Computed values

tetragonal BiOBr (space group P4/nmm), (001) biaxial strain, ε = +0.8%
functional: PBE+D3(BJ)
electron band mass: 0.40 m_e

orthorhombic tridymite (SiO2) (space group C2221), -2% uniaxial strain along [001]
functional: MACE-MPA-0 (machine-learned potential)
average volume per atom: 15.5 A^3/atom
experiment: unstrained SiO2 (C2221): volume 15.08 Å³/atom (diffraction)